## AuPd2Sn (P-6m2)
PBE results
mean atomic volume: 18.7 Å^3/atom

## rocksalt ScP
PBEsol results
mean atomic volume: 18.1 Å^3/atom
experimental value: volume 18.74 Å³/atom (diffraction)

## AlBAs2 (P-4m2, tetragonal), [100] axis strained uniaxially by +1%
optB88-vdW results
mean atomic volume: 18.8 Å^3/atom

## L12 LuAl3 (Pm-3m, cubic)
PET-OMat-S (machine-learned potential) results
mean atomic volume: 18.6 Å^3/atom

## TaInS2 (P-6m2, hexagonal)
PET-OMat-S (machine-learned potential) results
mean atomic volume: 21.4 Å^3/atom

## C11b Ti2Pd
revPBE results
mean atomic volume: 16.5 Å^3/atom
experimental value: volume 16.00 Å³/atom (diffraction)

## cubic perovskite CsCaF3 (Pm-3m, cubic)
PET-OMat-S (machine-learned potential) results
mean atomic volume: 19.2 Å^3/atom

## Rb3LiI4 (Pm-3m, cubic)
PBEsol results
mean atomic volume: 44.5 Å^3/atom

## α-Sn (Fd-3m, cubic), biaxially strained by -1.2% in the (111) plane
r2SCAN+rVV10 results
mean atomic volume: 34.3 Å^3/atom
experimental value: unstrained Sn (Fd-3m): volume 34.19 Å³/atom (diffraction)

## Ni3Y2S2 (R-3m, rhombohedral)
LDA results
mean atomic volume: 15.8 Å^3/atom

## CaZn2As2 (P-3m1, trigonal), pressure: 6 GPa
PET-OMAD-S+D3(BJ) (machine-learned potential) results
mean atomic volume: 18.0 Å^3/atom
experimental value: CaZn2As2 (P-3m1) at ambient pressure: volume 21.03 Å³/atom (diffraction)

## Bi2O2Se (I4/mmm, tetragonal)
PET-OMAD-S (machine-learned potential) results
mean atomic volume: 18.2 Å^3/atom
experimental value: volume 18.49 Å³/atom (diffraction)